{"formula": "tetragonal ordered Sc0.6In0.4N", "sg": "I4/mmm", "xc": "PET-OMat-S+D3(BJ) (machine-learned potential)", "volume [Å³ per atom]": 11.9}
{"formula": "cubic Pd4DyLi", "sg": "F-43m", "case": "-2.25% biaxial strain in the (001) plane", "xc": "PET-OMat-S (machine-learned potential)", "volume [Å³ per atom]": 17.6}
{"formula": "2H-InAs", "experiment": "InAs (F-43m): volume = 27.79 Å³/atom (diffraction)", "xc": "GFN1-xTB (tight binding)", "volume [Å³ per atom]": 28.1}
{"formula": "HfZrO4", "sg": "Pc", "xc": "MACE-MPA-0 (machine-learned potential)", "volume [Å³ per atom]": 11.5}
{"formula": "CsInTi2O6", "sg": "I-42m", "case": "at 4 GPa", "xc": "PW91", "volume [Å³ per atom]": 12.2}
{"formula": "rhombohedral ordered In0.75Ga0.25As0.5P0.5", "sg": "R3m", "xc": "PET-OMAD-S (machine-learned potential)", "volume [Å³ per atom]": 25.5}
{"formula": "2H β-GaSe", "case": "+2% biaxial strain in the (0001) plane", "experiment": "unstrained GaSe (P63/mmc): volume = 24.13 Å³/atom (diffraction)", "xc": "PBE+D3(BJ)", "volume [Å³ per atom]": 25.2}
{"formula": "rhombohedral ordered GeZr0.5Ti0.5O3", "sg": "R3m", "xc": "MACE-MPA-0 (machine-learned potential)", "volume [Å³ per atom]": 14.0}
{"formula": "orthorhombic SnGeSi4", "sg": "Imm2", "xc": "PBEsol", "volume [Å³ per atom]": 22.6}
{"formula": "Nb", "experiment": "volume = 18.07 Å³/atom (diffraction)", "xc": "PBEsol", "volume [Å³ per atom]": 17.5}
{"formula": "trigonal GaB2As3", "sg": "P3m1", "xc": "optB88-vdW", "volume [Å³ per atom]": 17.5}
{"formula": "Zn5Se2Te3", "sg": "I-4m2", "xc": "PBEsol", "volume [Å³ per atom]": 25.7}